| compound | symmetry | system | method | remark | result | experiment |
|---|---|---|---|---|---|---|
| InAlAs2 | R3m, #160 | biaxial ε∥ = -1.2% in (0001) ∥ {111}_cubic | PBE | - | lattice parameter a 4.156 angstrom; cell length c 20.77 angstrom | - |
| moganite (SiO2) | - | - | PBEsol | - | mean atomic volume 13.0 Å³/atom | volume = 12.67 Å³/atom (298 K, diffraction) |
| Cs2AgYCl6 | Fm-3m, #225 | - | PBEsol | - | lattice parameter a 10.57 angstrom | a = 10.693 Å (elpasolite (cubic K2NaAlF6 type), powder X-ray diffraction) |
| orthorhombic ZnGeN2(010) | - | 6.4 Å thick layer | MACE-MPA-0 (machine-learned potential) | - | γ_surf 1.56 J/m² | - |
| MgZr2O5 | Cmcm | (001) surface, 5.2 Å film | PBEsol | - | γ_surf 1.69 J/m² | - |
| TiNbMo2 | Imm2, #44 | - | LDA | - | density of states within about 0.2 eV of the Fermi energy 0.812 states/eV per atom; average electron speed at the Fermi level 4.559 10⁵ m/s | - |
| Nb3MoCrN5 | P3m1, #156 | sulfur replacing nitrogen (SN) (site 3 of 5), dopant: S, 5% | PBEsol | - | lattice parameter a 2.902 angstrom; cell length c 14.01 angstrom; average nearest-neighbor distance at the 6-coordinate dopant site 2.312 angstrom; change in average atomic volume 2.238 % | - |
| InGaAl2N4 | I-4 | (100) surface, 6.8 Å film | LDA | doubtful: the gap is so narrow that the bands may be crossed or inverted | calculated direct band gap 0.379 eV | - |
| In3GaS4 | Pm, #6 | - | r2SCAN+D3(BJ) | - | mean atomic volume 25.1 Å³/atom | - |
| Li2ClBr | P4/mmm | (110) surface, 5.3 Å film | PBE+D3(BJ) | - | γ_surf 0.25 J/m² | - |
| HfZrO4 | P21/m, #11 | neutral hafnium-site vacancy (VHf), cell size N_atoms = 24 | r2SCAN+rVV10 | - | total magnetic moment per cell 4 μ_B; maximum atom-resolved spin moment 0.724 μ_B | - |
| CoCu(11-20) | R-3m, #166 | 3.7 Å thick layer | PBE | - | density of states within about 0.2 eV of the Fermi energy 1.121 states/eV per atom; spin polarization near the Fermi level -69.68 %; maximum atom-resolved spin moment 1.888 μ_B | - |
| MgGeO3(001) | C2/m, #12 | 12.5 Å thick layer | PBEsol | - | γ_surf 0.69 J/m² | - |
| In2AlSb3 | P3m1 | (11-20) surface, 4.5 Å film | HSEsol | - | CBM depth below vacuum 3.57 eV | - |
| LaI2 | I4/mmm, #139 | nanosheet, 2-layer-thick film | r2SCAN+rVV10 | - | density of states within about 0.2 eV of the Fermi energy 0.359 states/eV per atom | - |
| Ba2BiSb2 | C2/m, #12 | - | PBEsol | - | density of states within about 0.4 eV of the Fermi energy 0.407 states/eV per atom | - |
| Hf4CN3 | R-3m, #166 | - | PBEsol | - | lattice parameter a 3.198 angstrom; cell length c 31.32 angstrom | - |
| body-centered cubic Mo | - | - | PBE | - | mean atomic volume 15.8 Å³/atom | volume = 15.58 Å³/atom (diffraction) |
| InAl2P3(010) | Imm2, #44 | 5.9 Å thick layer | r2SCAN | doubtful: it includes the strain energy of another functional's geometry | γ_surf 1.07 J/m² | - |
| ThBi2(100) | P4/nmm, #129 | 11.3 Å thick layer | PBEsol | - | work function 3.98 eV | - |
| SrLa | P-6m2, #187 | - | PET-MAD-S 1.6 (machine-learned potential) | - | shear modulus (VRH average) 9.36 GPa; isotropic Young's modulus in the Voigt–Reuss–Hill (VRH) scheme 23.44 GPa; elastic constant C11 30.45 GPa; elastic constant C12 15.57 GPa; elastic constant C13 4.36 GPa; elastic constant C33 33.09 GPa | - |
| TiPbS2Se2 | P3m1, #156 | vanadium replacing lead, 1 of 4 replaced | LDA | doubtful: it includes the strain energy of another functional's geometry | ΔE_sub -3.07 eV | - |
| In4AlP3Sb2 | Cm, #8 | silicon replacing antimony (SiSb) (next to 3 Al and 1 In), 1 of 6 replaced | PBE | doubtful: it includes the strain energy of another functional's geometry | ΔE_sub 1.00 eV | - |
| TiRh3 | Pm-3m | neutral Ti vacancy, 32-atom cell | r2SCAN | - | average outward displacement of the defect's nearest neighbors -0.021 angstrom; maximum host-atom displacement Δr_max 0.021 angstrom | - |